According to HSEsol, vacancy-ordered double perovskite Cs2SnBr6 in Fm-3m has a lattice constant a of 10.826 Å. Measurements on Cs2SnBr6 (Fm-3m) find a = 10.8 Å.
At the optB86b-vdW level, C14 Laves phase HfMn2 shows a volume of 13.7 Å³/atom. Experiment gives it a volume of 14.79 Å³/atom (diffraction).
At the r²SCAN+rVV10 level, MnAl2O4 spinel in Fd-3m shows an elastic constant C33 of 280 GPa, an elastic constant C44 of 104 GPa and an elastic constant C66 of 104 GPa. Experimentally, MnAl2O4 (Fd-3m) has a C44 of 124.9 GPa (single crystal, Brillouin scattering).
At the HSE06 hybrid DFT level, Ba3GeS5 in Pnma (on the r2SCAN+rVV10 structure) shows a calculated band gap of 3.17 eV. Experiment gives Ba3GeS5 (Pnma) a band gap of 3.0 eV (orthorhombic, single crystal).
At the HSE06 hybrid DFT level, beryllium in P63/mmc shows a lattice constant a of 2.265 Å and a lattice constant c of 3.548 Å. In experiments on it, a = 2.29, c = 3.61 Å (α, hcp (A3)).
According to optB86b-vdW, pyrite-type zinc disulfide has a lattice constant a of 5.950 Å. Experimentally, it has a = 5.954 Å (pyrite, synthesized under high pressure).
According to DFT (PBE), CeMoO4Cl in Pc has a volume of 16.0 Å³/atom. In experiments on it, the volume is 15.71 Å³/atom (297 K, diffraction).
At the DFT-LDA level, triclinic silver dimolybdate (remark: of the electrons alone, at long wavelengths) shows a refractive index of 2.71 and a birefringence of 0.361.